{"formula": "InSbO₄", "sg": "P2₁/c", "xc": "r²SCAN", "formation energy from the elements [eV per atom]": -1.7}
{"formula": "Ba2LaS3", "sg": "P-3m1", "xc": "r2SCAN+rVV10", "electric field gradient Vzz at Ba [×10²¹ V/m²]": -3.61, "EFG asymmetry (Ba)": 0.00, "Ba quadrupolar coupling magnitude [MHz]": 20.6, "highest NQR transition frequency for Ba [MHz]": 10.3, "electric field gradient Vzz at La [×10²¹ V/m²]": 3.77, "EFG asymmetry (La)": 0.00}
{"formula": "LiYbO₂", "sg": "I4₁/amd", "xc": "r²SCAN", "site-projected magnetic moment of Yb [μB]": 0.94, "site-projected magnetic moment of O [μB]": 0.03, "experiment": "ordered moment 1.26 μB (tetragonal, stretched diamond Yb lattice, for Yb, 0.27 K, neutron powder diffraction)"}
{"formula": "Tl₂Zr(AsO₄)₂", "sg": "P3̄", "xc": "r2SCAN shifted to the HSE06 gap", "refractive index n (λ → ∞)": 1.86, "electronic dielectric constant": 3.46, "n(589 nm)": 1.90, "zero-frequency electronic birefringence Δn(0)": 0.010, "birefringence at 589 nm": 0.009, "constringence": 29}
{"formula": "Ba₆Pt₂CuBr₃", "sg": "C2/m", "xc": "r2SCAN+rVV10", "mean Ba Bader volume [Å³]": 30.4, "mean Pt Bader volume [Å³]": 41.2, "mean Cu Bader volume [Å³]": 37.8, "mean Br Bader volume [Å³]": 42.3}
{"formula": "Mn2I3Cl", "sg": "C2/m", "xc": "r2SCAN+U+rVV10", "calculated Eg (direct) [eV]": 2.94, "bandgap calculated with spin–orbit coupling (SOC) [eV]": 2.84}
{"formula": "Cs₅BiO₄F₂", "sg": "Amm2", "xc": "r2SCAN+rVV10 shifted to the HSE06 gap", "refractive index n (λ → ∞)": 1.70, "electronic dielectric constant": 2.88, "n(589 nm)": 1.74, "zero-frequency electronic birefringence Δn(0)": 0.007, "birefringence at 589 nm": 0.009, "constringence": 23}
{"formula": "Sr2NiIrO6", "sg": "Fm-3m", "xc": "r2SCAN+U", "mean Bader effective charge QB of Sr [e]": 1.65, "mean Bader effective charge QB of Ni [e]": 1.43, "mean Bader effective charge QB of Ir [e]": 2.26, "mean Bader effective charge QB of O [e]": -1.17}
{"formula": "La₂YSnN", "sg": "P4/mmm", "xc": "r2SCAN+rVV10", "worst-axis ρ0λ [×10⁻¹⁶ Ω m²]": 15.2}
{"formula": "Fr₂TlScCl₆", "sg": "Fm3̄m", "xc": "r2SCAN + SOC", "valence-band spin splitting [meV]": 0.00, "spin-splitting parameter α of the valence band [eV Å]": 0.00, "conduction-band spin splitting [meV]": 0.00, "coefficient α of the linear-in-k spin splitting in the conduction band [eV Å]": 0.00}
{"formula": "Zr₂NiBi", "sg": "P2₁/m", "xc": "r²SCAN", "formation energy from the elements [eV per atom]": -0.4}
{"formula": "TlPaBr₆", "sg": "R3̄", "xc": "r2SCAN+rVV10", "energy separation ΔE to the next valence band [eV]": 0.38}